Simulation summary

Within HSE06 hybrid DFT, Mg₃OsH₆ (space group Cm, no. 8) is found to have a calculated band gap of 2.11 eV.
Within HSE06 hybrid DFT, SrCu2S2 (space group P-3m1) is found to have a calculated band gap of 2.17 eV.
Within HSEsol, KLiGeF₆ (space group P312, no. 149) is found to have a calculated band gap of 8.98 eV.
Within HSE06 hybrid DFT, UON (space group F-43m) is found to have a calculated band gap of 1.20 eV.
Heusler Ru2TaAl (space group Fm-3m) was studied in HSE06 hybrid DFT, where its calculated band gap equals 0.44 eV.
Within HSE06 hybrid DFT, K₃BSe₃ (space group P2₁/m, no. 11) is found to have a calculated band gap of 3.10 eV.
KCrTe (space group P4/nmm, no. 129) was studied in HSE06 hybrid DFT, where its calculated band gap equals 1.03 eV.
Si2I2Br3 (space group P-1) was studied in HSE06 hybrid DFT, where its calculated band gap equals 3.31 eV.
Within HSE06 hybrid DFT, tetragonal perovskite KCrF₃ is found to have a calculated band gap of 3.51 eV.
Within HSE06 hybrid DFT, MgC₂ (space group C2/c, no. 15) is found to have a calculated band gap of 4.59 eV.
Within r2SCAN+rVV10, RbVS₂ (space group C2/c, no. 15) is found to have a calculated band gap of 0.64 eV.
Within r2SCAN meta-GGA, Ni₃Pb₂S₂ (space group I2₁3, no. 199) is found to have a calculated band gap of 0.00 eV.
Within r2SCAN meta-GGA, Na₄FeO₃ (space group Cmc2₁, no. 36) is found to have a calculated band gap of 1.38 eV.
Within r2SCAN+rVV10, CsAu₂P (space group P4/nmm, no. 129) is found to have a calculated band gap of 0.40 eV.
Experimentally, TeO2 (P41212) has a band gap of 3.58 eV (powder, 295 K, diffuse reflectance). Within DFT (PBE), gamma-TeO₂ (space group P2₁2₁2₁, no. 19) is found to have a calculated band gap of 2.93 eV.
Within HSE06 hybrid DFT, MnFe₂TeSe₃ (space group P1, no. 1) is found to have a calculated band gap of 1.31 eV.
In the lab, BeGeN2 (Pmc21) shows a band gap of 4.9 eV (powder, diffuse reflectance). Within HSE06 hybrid DFT, BeGeN₂ (space group Pna2₁, no. 33) is found to have a calculated band gap of 5.03 eV.
Sb2SiO5 (space group Cmc21) was studied in HSE06 hybrid DFT, where its calculated band gap equals 4.27 eV.
MgRuBr₄ (space group Fdd2, no. 43) was studied in HSE06 hybrid DFT, where its calculated band gap equals 2.30 eV.
Zn₅(ClO₄)(NO₃)₉ (space group P1, no. 1) was studied in r2SCAN+rVV10, where its calculated band gap equals 2.96 eV.
AlWO₄ (space group C2/m, no. 12) was studied in an optimally tuned hybrid with spin-orbit coupling, where its calculated band gap equals 2.80 eV.
MgS₂ (space group P4̄2₁m, no. 113) was studied in HSEsol, where its calculated band gap equals 2.75 eV.
Measurements on CuBS2 (I-42d) find an optical gap of 3.61 eV (at an unstated temperature, by diffuse reflectance, on a powder). CuBS2 (space group I-42d) was studied in DD-r2SCANH with spin-orbit coupling, where its calculated band gap equals 2.80 eV.
BaInGaH₂ (space group P3m1, no. 156) was studied in HSE06 hybrid DFT, where its calculated band gap equals 0.00 eV.